According to PBE, Nb3CO2 in No. 164 has an electronic DOS in a window of about ±0.2 eV centered on the Fermi energy of 0.378 states/eV per atom.
According to WC, Pb6HgZnSe8 in P2/m (remark: doubtful: it includes the strain energy of another functional's geometry) has a formation enthalpy of -0.42 eV/atom.
At the PBE level, LaYGa2O6 in No. 155 (at 10 GPa) shows a lattice parameter a of 5.458 Å, a c of 13.00 Å, a mass density of 6.880 g/cc, a mean nearest-neighbour (NN) spacing of 2.026 Å, a shortest center-to-vertex distance in the Ga coordination polyhedron of 1.952 Å and a maximum first-shell bond length around gallium of 1.975 Å.
At the GW (G0W0 from PBE) level, zinc-blende ZnS in No. 216 shows a theoretical band gap of 3.13 eV. Experimentally, it has a band gap of 3.6 eV (sphalerite).
At the r2SCAN level, Ba3VRh2O9 in No. 194 shows a magnetic moment per atom of 0.07 μB per atom.
According to PBEsol, ZrSnSe4 in No. 82 (+1.5% biaxial strain in the (110) plane) has an elastic strain energy of 0.989 meV per atom and a half-trace of the in-plane stress tensor (compression negative) of 0.447 GPa.
According to revPBE+D3, alpha-cristobalite SiO2 in No. 92 (at 8 GPa) has a mean atomic volume of 10.7 Å^3/atom. Experiment gives SiO2 (P41212) at ambient pressure a volume of 14.27 Å³/atom (296 K, diffraction).
According to r2SCAN, Sr3ZrHf2O9 in No. 123 (-2.25% biaxial strain in the (110) plane) has a lattice strain perpendicular to the (110) planes of 1.595 %.